formula & symmetry & case & experimental value & theory & remark & result \\
\hline
Ge3 Si2 & I4$_1$/amd & - & Si0.4Ge0.6 (alloy, amorphous): optical gap = 1.53 eV (film, hydrogenated (about 10 at.% H), E04 gap (absorption 10^4 cm-1), photothermal deflection spectroscopy) & DFT-HSE06 & - & calculated bandgap energy 1.03 eV \\
Al3 Mg3 Zn1(10$\bar{1}$1) surface & P6$_3$/m & 7.7 Å thin film & - & DFT-r2SCAN & - & surface energy 0.91 J m⁻² \\
LiZrRhPb & F-43m & - & - & DFT-HSE06 & - & calculated widest DOS gap near the Fermi level E$_F$ 1.579 eV; calculated E$_{LUMO}$ − E$_{HOMO}$ 1.579 eV \\
YAg8 & I4/mmm & (110) surface, 12.4 Å film & - & DFT-r2SCAN & - & calculated bandgap energy 0.00 eV \\
Ga3 In1 Se4 & P2/m & ultrathin sheet, 2L & - & rVV10 & - & electron effective mass 0.13 mₑ \\
SrIrNiSb2 & P4/nmm & - & - & BLYP & - & electronic density of states near the Fermi level (within about 0.2 eV) 0.522 states/eV per atom \\
Hf2 Se3 Te3 V1 & Cm & ultrathin sheet, 1L & - & HSE06+D3(BJ) & - & calculated bandgap energy 0.00 eV \\
Co1 Si1 V1(001) surface & Pnma & 10.1 Å thin film & - & optPBE-vdW & - & electronic density of states near the Fermi level (within about 0.2 eV) 1.086 states/eV per atom \\
Hf3 N8 Sc3 Ti2 & R$\bar{3}$m & - & - & SevenNet-0 (machine-learned potential) & - & Θ$_D$ (elastic) 545.6 K \\
melilite-type Be$_2$Nd$_2$SiO$_7$ & - & - & saturation moment per atom = 0.2033 μB (2 K, field-saturated magnetisation at 12 T) & DFT-r2SCAN & - & magnetization M 0.50 Bohr magnetons per atom \\
As2 Co2 Ni3(110) surface & Ibam & 10.0 Å thin film & - & DFT-r2SCAN & - & workfunction 4.64 eV \\
Ni3 Rh3 Ta2 & Pmmm & Ni$_\text{Rh}^{0}$ center (site 1 of 3), 32-atom cell, μ$_i$ = μ$_i$(pure element) & - & DFT-r2SCAN & doubtful: it includes the strain energy of another functional's geometry & E$_f$ 0.47 eV \\
Ba1 In1 Rh2 & - & slab model of the (10$\bar{1}$0) surface, film thickness ~12 Å, plane indexed on the ordered lattice, Cu replacing the outermost Rh atoms & - & DFT (LDA) & - & workfunction 2.98 eV \\
Br1 Po1 Rh1 & C2/m & - & - & BEEF-vdW & - & cell volume per atom 28.5 Å^3/atom \\
Ag3VSe4 & P-43m & neutral Se vacancy, 32-atom cell, from the pure elements & - & DFT-HSE06 & - & E$_f$ 1.85 eV \\
Y2RhAl4Ge2 & I4/mmm & (001) surface, 9.8 Å film & - & mTASK & - & workfunction 1.43 eV \\
N1 Si1 W2 & P2 & - & - & PET-MAD-S 1.6 (machine-learned potential) & - & bulk elastic modulus 261 GPa \\
Al1 Ga1 Ni12 Ti2 & I4/mmm & - & - & r2SCAN+rVV10 & - & cell volume per atom 11.1 Å^3/atom \\
Mo3 S3 Se2 Te1 & P1 & V$_\text{Mo}^{0}$ center (next to 2 S, 2 Se and 2 Te), 36-atom cell, μ$_i$ = μ$_i$(pure element) & - & r2SCAN+D3(BJ) & - & E$_f$ 5.34 eV \\
Al2O3 & Pbcn & Zr substituting for Al, 1 in 16 & - & DFT-PBEsol & doubtful: the cell isn't fully relaxed & total spin moment per cell 0.995 Bohr magnetons; largest atomic spin magnetic moment 0.433 Bohr magnetons \\
Ge6 Mn6 Y1(10$\bar{1}$1) surface & P6/mmm & 11.6 Å thin film & - & DFT-r2SCAN & - & workfunction 4.44 eV \\
Ti2Nb5Mo & I4/mmm & (100) surface, 11.4 Å film & - & DFT-PBEsol & - & electronic density of states near the Fermi level (within about 0.2 eV) 1.532 states/eV per atom \\
Mo1 V3 & Fm$\bar{3}$m & - & - & MACE-MPA-0 (machine-learned potential) & - & cell volume per atom 14.0 Å^3/atom \\
Ga1 In2 P2 Sb1(010) surface & Cm & 8.4 Å thin film & - & optB88-vdW & - & IP 5.10 eV \\
Bi1 Ca1 Pd6 & P4/mmm & Zr$_\text{Ca}$ center, on 1 of 4 sublattice sites & - & vdW-DF & - & electronic density of states near the Fermi level (within about 0.4 eV) 0.395 states/eV per atom \\
Ga2 In4 Sr3 & C2/m & - & - & DFT-HSE06 & doubtful: it includes the strain energy of another functional's geometry & enthalpy of formation -0.47 eV per atom \\
tetragonal AgGaS$_2$(110) surface & - & 4.0 Å thin film & - & HSE06@PBE & - & electron affinity χ 3.45 eV \\
Co3PdNi2 & P-6m2 & (11-20) surface, 3.8 Å film & - & vdW-DF2 & - & electronic density of states near the Fermi level (within about 0.2 eV) 1.652 states/eV per atom; spin polarization around the Fermi energy -74.84 %; largest atomic spin magnetic moment 1.930 Bohr magnetons \\
CaMn2SnO6 & R3 & Cd substituting for Mn (site 2 of 2), 1 in 8 & - & DFT-PBEsol & doubtful: two programs disagree under PBEsol & substitution energy E$_{sub}$ 0.81 eV \\
O4 Ta1 W1 & Pmn2$_1$ & - & - & DFT-HSE06 & - & electronic density of states near the Fermi level (within about 0.4 eV) 0.207 states/eV per atom \\
Mg1 Ni1 Sn2(100) surface & Cmmm & 11.5 Å thin film & - & DFT-PBEsol & - & workfunction 4.14 eV \\
CaCu3Ir4O12 & Im-3 & - & - & DFT-HSE06 & - & electronic density of states near the Fermi level (within about 0.4 eV) 0.330 states/eV per atom \\